Calculated properties

r2SCAN meta-GGA predicts that Na2YScSe3S (Pm) has a heat of formation of -2.0 eV/atom. r²SCAN+SOC predicts that NiC₂N₂SeS (Cm) (-1.5% uniaxial strain parallel to [010]) has a magnetic moment of 0.3 μB/atom. DFT (PBEsol) gives Ba₂CaB₂O₆ (C2/m) an atomic volume of 14 A^3/atom. Experimentally, it has a volume of 13.76 Å³/atom (diffraction). MACE-MPA-0 (machine-learned potential) predicts that CaZnAl₆ (P4/mmm) has a lowest Γ-point phonon frequency excluding acoustic modes (imaginary reported as negative) of 71.33 1/cm.